First-principles data

CsGeI2Br (Pmmm, orthorhombic)
functional: r2SCAN
computed lowest direct bandgap: 2.065 eV

Ga2Al5As7 (C2, monoclinic), ordered C2 structure with 48% unlike-atom pairs
functional: HSE06@PBE
computed lowest direct bandgap: 2.249 eV

Ge4SOSeTe (Pm)
functional: optB86b-vdW
computed lowest direct bandgap: 0.474 eV

βII-trilithium vanadate
functional: LDA
computed lowest direct bandgap: 4.076 eV
experiment: optical gap 3.87 eV (single crystal, UV-visible transmission edge)

AlInO3 (R3c, rhombohedral)
functional: SCAN
computed lowest direct bandgap: 3.018 eV

Hf3S4Se2 (P-3m1), P-3m1 order with 33% unlike pairs
functional: r2SCAN+rVV10
computed lowest direct bandgap: 1.677 eV

zinc-blende ZnS (F-43m)
functional: r2SCAN
computed lowest direct bandgap: 2.703 eV
experiment: band gap 3.6 eV (sphalerite)

Cd3Zn3Se2Te4 (P3m1, trigonal), +3% uniaxial deformation along [1-100], cell otherwise fixed
functional: PBE+D3(BJ)
remark: doubtful: the gap is so narrow that the bands may be crossed or inverted
computed lowest direct bandgap: 0.141 eV

TiGeO4 (F-43m, cubic)
functional: PBEsol+U
computed lowest direct bandgap: 4.391 eV

molybdenum sulfoselenide (P-3m1, trigonal), under biaxial strain of +1.6% in the (0001) plane
functional: LDA (VWN)
computed lowest direct bandgap: 0.594 eV

CdZn3O4 (Cm, monoclinic)
functional: PBE0@PBE
computed lowest direct bandgap: 2.707 eV
experiment: CdZn3O4 (alloy, P63mc): band gap 2.46 eV (film, near-band-edge luminescence)

ZrSnS3Se (P3m1, trigonal)
functional: HSE06
computed lowest direct bandgap: 2.058 eV

Al4SnO8 (C2/m), +1.5% biaxial strain in the (001) plane
functional: HSE06+D3(BJ)-ATM
computed lowest direct bandgap: 5.337 eV

Cd4S3Se (Pmm2), -0.8% biaxial strain in the (001) plane
functional: PBEsol0
computed lowest direct bandgap: 2.167 eV

β-cristobalite-type germanium(IV) oxide (I-42d, tetragonal)
functional: PBEsol
computed lowest direct bandgap: 3.908 eV
experiment: GeO2 (rutile, P42/mnm): band gap 4.6 eV

MgZnO2 (Pmn21, orthorhombic), uniaxial strain ∥ [010]: -2%
functional: revPBE+D3
computed lowest direct bandgap: 2.045 eV
experiment: MgZnO2 (alloy, P63mc): band gap 4.5 eV (film)

CaAl2HfO6 (R32, rhombohedral)
functional: HSE06
computed lowest direct bandgap: 5.453 eV

Na3SbO4 (P-43n), +2% biaxial strain in the (111) plane, other dimensions held
functional: r2SCAN
computed lowest direct bandgap: 2.917 eV

Ba2ZnBiSb (Ima2, orthorhombic), under biaxial strain of +2.4% in the (100) plane
functional: LDA
computed lowest direct bandgap: 0.572 eV

Ge7Si (Cmm2), +2% biaxial strain in the (001) plane, other dimensions held
functional: r2SCAN
remark: doubtful: the gap is so narrow that the bands may be crossed or inverted
computed lowest direct bandgap: 0.133 eV

GeSi3 (P-4m2, tetragonal), under biaxial strain of -1.5% in the (001) plane
functional: GW (G0W0 from PBE)
computed lowest direct bandgap: 1.188 eV

Ba2ScNbO6 (P4/mmm, tetragonal)
functional: PBEsol
computed lowest direct bandgap: 0.644 eV

AlTaO4 (Cmc21), on the lattice of ScTaO4
functional: PBEsol
computed lowest direct bandgap: 3.530 eV

2H-carborundum (P63mc, hexagonal), uniaxial strain ∥ [0001]: -1%
functional: GW (G0W0 from PBE)
computed lowest direct bandgap: 4.876 eV
experiment: unstrained SiC (3C, F-43m): smallest direct gap 6.0 eV (298 K)

InGaO3 (Cm, monoclinic), -2.4% (010) biaxial strain, out-of-plane dimension fixed
functional: HSE06+D4
computed lowest direct bandgap: 3.471 eV
experiment: unstrained InGaO3 (β-Ga2O3 type, C2/m): band gap 3.3 eV (approximate)

rutile-type silicon(IV) oxide
functional: PBE
computed lowest direct bandgap: 5.075 eV
experiment: optical gap 8.75 eV (single crystal, 290 K, optical absorption threshold)

Y3GaN4 (P3m1, trigonal)
functional: PBEsol
computed lowest direct bandgap: 1.248 eV

zincblende boron nitride
functional: r2SCAN+D3(BJ)
computed lowest direct bandgap: 9.567 eV
experiment: BN (hexagonal (layered), P63/mmc): smallest direct gap 6.42 eV (film, 300 K, photocurrent excitation spectroscopy)

AuZn2InSe4 (I-42m, tetragonal)
functional: r2SCAN+D3(BJ)
computed lowest direct bandgap: 0.274 eV

Cs4InVP4 (I222, orthorhombic), [010]–[100] shear strain: +6.75%
functional: r2SCAN0
remark: doubtful: the step to a band edge, which was taken from another method's bands, may not hold here
computed lowest direct bandgap: 2.260 eV

MgLa2TiO6 (R-3, rhombohedral)
functional: HSEsol
computed lowest direct bandgap: 4.985 eV

ScSi2TaO8 (I-4m2, tetragonal), under biaxial strain of -0.75% in the (110) plane
functional: r2SCANh
computed lowest direct bandgap: 5.378 eV